| Formula | Space group | System | observed | Method | Result |
|---|---|---|---|---|---|
| diamond cubic Sn | - | - | volume = 34.19 Å³/atom (diffraction) | r2SCAN | volume 35 Å³ per atom |
| iron gallium silicide FeGa₂Si | P6₃/mmc | biaxial ε∥ = -2.4%, (0001) plane | - | HSE06 | calculated band gap 0.0 eV |